DFT results

According to DFT (LDA), CdCuH2F2 (space group Cmmm) has a calculated bandgap energy of 0.00 eV.

In experiments on unstrained CoSe (P63/mmc), the volume is 15.12 Å³/atom (diffraction). At the DFT (r2SCAN) level, CoSe (space group P6$_3$/mmc, #194) (uniaxial strain ε = -1.2% along [0001]) shows a volume of 14.3 A^3/atom.

Experimentally, Mo2S3 (P21/m) has a volume of 16.48 Å³/atom (diffraction). According to GFN1-xTB (tight binding), Mo$_2$S$_3$ (space group P2$_1$/m, #11) (remark: doubtful: it relaxed to a cell whose proportions differ from the given one's by over 8%) has a volume of 18.8 A^3/atom.

According to DFT-PBEsol, Y3TaO7 (space group Cmme) has a formation energy of -3.29 eV atom⁻¹.

At the SevenNet-l3i5+D3(BJ) (machine-learned potential) level, HIKNa (space group P4mm, #99) shows a lowest zone-centre optic mode frequency (negative when imaginary) of 44.13 cm⁻¹.

According to rev-vdW-DF2, moncheite (PtTe$_2$) ((10$\bar{1}$0)-plane biaxial strain: +1%) (remark: doubtful) has a mean carrier speed at the Fermi energy of 4.987 10⁵ m/s.

Measurements on Ag (Fm-3m) find a volume of 16.87 Å³/atom (diffraction). At the r²SCAN+D3(BJ) level, body-centered cubic Ag shows a volume of 17.0 A^3/atom.

In the lab, F2Sn (P212121) shows a volume of 18.11 Å³/atom (diffraction). According to DFT-PBE, F$_2$Sn (space group P4$_1$2$_1$2, #92) (remark: doubtful) has a volume of 20.0 A^3/atom.

At the HSE06@PBE level, HfLi$_8$O$_6$ (space group R$\bar{3}$, #148) shows a calculated bandgap energy of 7.36 eV.

According to r²SCAN+D3(BJ)-ATM, CdO$_2$Zn (space group P$\bar{4}$m2, #115) (remark: without LO-TO splitting) has a top zone-centre optical mode of 515 cm⁻¹.

According to DFT (LDA), As$_2$GaIn$_3$Sb$_2$ (space group Cm, #8) ((010)-plane biaxial strain: +1.2%) has a strain energy of 2.795 meV per atom and an average in-plane normal stress (+ tensile, − compressive) of 1.272 GPa.

At the PET-OMAD-S (machine-learned potential) level, C$_4$Ta$_2$TiV (space group C2/m, #12) shows a formation energy of -0.73 eV atom⁻¹.

At the mBJ level, Bi$_2$GeSe$_2$Te$_2$ (space group Imm2, #44) (remark: doubtful: the gap is so narrow that the bands may be crossed or inverted) shows a calculated bandgap energy of 0.13 eV.

At the DFT (r2SCAN) level, PtSe$_8$Sn$_2$Ti (space group C2/m, #12) (lattice fixed to that of ZrSn$_2$PtSe$_8$) shows a mean nearest-neighbor separation of 2.572 Å and a Ti-site bond length averaged over the 6 nearest neighbours of 2.612 Å.

According to WC, ScInN2 (space group R-3m) (remark: doubtful: it includes the strain energy of another functional's geometry) has a relative energy E$_{rel}$ (reference: C2/m ordering) of -12.57 meV per atom.

At the DFT-PBEsol level, D022 TiAl3 (space group I4/mmm) (remark: without LO-TO splitting) shows a top zone-centre optical mode of 350 cm⁻¹.

According to DFT-PBE, GeSi (space group Imm2, #44) has a lowest zone-centre optic mode frequency (negative when imaginary) of 100.8 cm⁻¹.

Experimentally, Ni (Fm-3m) has a shear modulus of 76 GPa (typical value), a Young's modulus of 207 GPa, a C11 of 250.8 GPa (fcc, single crystal, 300 K), a C12 of 147.3 GPa (single crystal, 293 K, adiabatic) and a C44 of 118.5 GPa (single crystal, magnetically saturated). At the SevenNet-0 (machine-learned potential) level, face-centered cubic Ni shows a G$_H$ of 83.36 GPa, a Young's modulus (Voigt–Reuss–Hill average) of 222.6 GPa, an elastic stiffness coefficient c$_{11}$ of 292.4 GPa, an elastic stiffness coefficient c$_{12}$ of 191.7 GPa and an elastic stiffness coefficient c$_{44}$ of 116.9 GPa.

According to DFT-PBEsol, HfSnS3Se (space group P3m1) (+2.4% uniaxial strain along [1-100], other dimensions held) has a calculated E$_g$^dir of 1.230 eV.

At the DFT (r2SCAN) level, TaTiW$_2$ (space group Cmm2, #35) shows a DOS within ~0.2 eV of E$_F$ of 1.120 states/eV per atom and a mean carrier speed at the Fermi energy of 3.542 10⁵ m/s.

Experiment gives unstrained AlH3 (Pnnm) a volume of 9.52 Å³/atom (293 K, diffraction). At the DFT (LDA) level, AlH3 (space group R-3c) (-0.8% biaxial strain in the (0001) plane) shows a volume of 7.7 A^3/atom.

According to MACE-MPA-0 (machine-learned potential), AlAs$_4$Ga$_2$Y (space group Pm, #6) (remark: without LO-TO splitting) has a top zone-centre optical mode of 340 cm⁻¹.

At the DFT-PBE level, t-HfO$_2$ ((001)-plane biaxial strain: +2%) shows a strain along the (001) plane normal of -0.717 %.

At the MS2 level, Mo$_3$S$_5$TaTe$_3$ (space group Pm, #6) (uniaxial strain ε = +0.8% along [100]) shows a calculated bandgap energy of 0.00 eV.

At the HSE03 level, a 2D sheet of InTe (biaxial in-plane strain ε = +1%) shows an E$_{vac}$ − E$_{CBM}$ of 4.05 eV.

At the PET-OMat-S (machine-learned potential) level, Ca$_2$MoNiO$_6$ (space group Fm$\bar{3}$m, #225) (remark: without LO-TO splitting) shows a top zone-centre optical mode of 839 cm⁻¹.

At the PBEsol+D3(BJ) level, NaO (space group Pm$\bar{3}$m, #221) (remark: doubtful: it includes the strain energy of another functional's geometry) shows a ΔE relative to P$\bar{6}$2m of 467.0 meV per atom.

According to PBE+D3, As$_3$BGa$_2$ (space group P3m1, #156) ((10$\bar{1}$0)-plane biaxial strain: +3.6%) has a volume of 21.3 A^3/atom.

According to DFT (r2SCAN), Au1 Ca1 La1 Si3 (space group Amm2) ((001) in-plane biaxial strain of -1.5%) has an a of 4.183 Å, a lattice constant b of 8.636 Å, a cell parameter along the c axis of 14.33 Å, a theoretical density of 5.905 g cm⁻³, a mean nearest-neighbor separation of 2.638 Å and a shortest La nearest-neighbour distance of 3.143 Å.

At the DFT-PBE level, CdPbSeTe (space group Pmm2, #25) shows a volume of 38.5 A^3/atom.

According to GFN1-xTB (tight binding), Al$_3$AsGa$_3$P$_5$ (space group P3m1, #156) ((0001)-plane biaxial strain: +1%) has a strain energy of 1.974 meV per atom and an average in-plane normal stress (+ tensile, − compressive) of 1.424 GPa.

According to hybrid DFT (HSE06), thortveitite-type O$_7$V$_2$Zn$_2$ has a calculated E$_g$^dir of 3.925 eV.